Computed values

With GGA-PBEsol, we obtain for ordered Na1.75Li0.25S [Pm] a V/N of 20.0 Å3/atom.

Calculations on BaSr2V2O8 [R3m] with PET-MAD-S 1.6 (machine-learned potential) yield a highest Γ-point phonon frequency of the simulation cell of 893.4 1/cm.

Calculations on hexagonal diamond Si [P63/mmc] (+0.75% biaxial strain in the (0001) plane) with TPSS yield a computed band gap E_g of 0.54 eV. When unstrained Si (4-layer polytype, P63/mmc) is measured, the band gap is 1.2 eV (optical transmission).

With DFT-LDA, we obtain for ScAl2B6 [P6/mmm] (remark: doubtful: it includes the strain energy of another functional's geometry) a formation energy per atom of -0.37 eV per atom.

Calculations on ordered AlAs0.5Sb0.5 [Pmn21] with HSE yield a computed minimum direct energy gap of 1.510 eV.

Calculations on Na2YScSeS3 [Pm] with r²SCAN yield a total (electronic + ionic) dielectric constant of 14.2.

With r²SCAN, we obtain for CdZn6Se7 [R3m] a V/N of 23.5 Å3/atom.

Calculations on Zr2HfS2Se4 [P3m1] (with the lattice vectors of Zr2PtS2Se4) with HISS yield a computed band gap E_g of 1.21 eV.